DFT results

* orthorhombic Cu2In3Al (space group Fmm2, orthorhombic): PBEsol DOS near E_F (about ±0.4 eV) 0.358 states/eV per atom, formation energy referenced to the I4/mcm phases of Al2Cu and In2Cu 47.74 meV atom⁻¹
* cubic Mo3V (space group Fm-3m, cubic), (110) facet, 6.5 Å thick: HSE06 (remark: doubtful: it includes the strain energy of another functional's geometry) γ_surf 3.41 J/m^2
* Ra2TeH2 (space group I4/mmm), (101) surface, 8.5 Å film: r²SCAN ionisation energy 2.85 eV
* hexagonal Co3Ta (space group P63/mmc, hexagonal): PBEsol DOS near E_F (about ±0.4 eV) 1.087 states/eV per atom
* hexagonal Fe3As (space group P63/mmc, hexagonal), (10-10) facet, 13.0 Å thick: PBEsol γ_surf 1.14 J/m^2
* monoclinic Nb2Sn2O7 (space group C2/m, monoclinic): r²SCAN calculated largest E_g near the Fermi energy 1.924 eV, calculated energy separation between the highest filled and lowest empty states 1.924 eV [observed: Nb2Sn2O7 (pyrochlore, cubic, Fd-3m): band gap 2.22 eV (powder, UV-vis diffuse reflectance)]
* In2GaAlSe6 (space group C2/c): r²SCAN volume 26.6 Å³ per atom
* orthorhombic Ge5Si9C2 (space group Pmm2, orthorhombic), neutral missing silicon atom (v_Si) (site 6 of 6), 32-atom cell, μ_i = μ_i(pure element): r²SCAN formation energy 3.04 eV
* monoclinic Zr2CuLaN4 (space group P21/m, monoclinic), copper-site zinc (Zn_Cu), substituted fraction x = 1/4: HSE06 (remark: doubtful: it includes the strain energy of another functional's geometry) substitution energy -0.21 eV
* tetragonal Au2PtMg3 (space group P4/mmm, tetragonal): r2SCAN-L (remark: doubtful: it includes the strain energy of another functional's geometry) formation enthalpy -0.65 eV per atom
* monoclinic Sn4Al2Sr3 (space group C2/m, monoclinic), (010) facet, 9.1 Å thick: PBEsol DOS near E_F (about ±0.2 eV) 0.420 states/eV per atom
* cubic Pb4RbCs3Br12 (space group Im-3m, cubic): PET-OMAD-S (machine-learned potential) formation enthalpy -1.37 eV per atom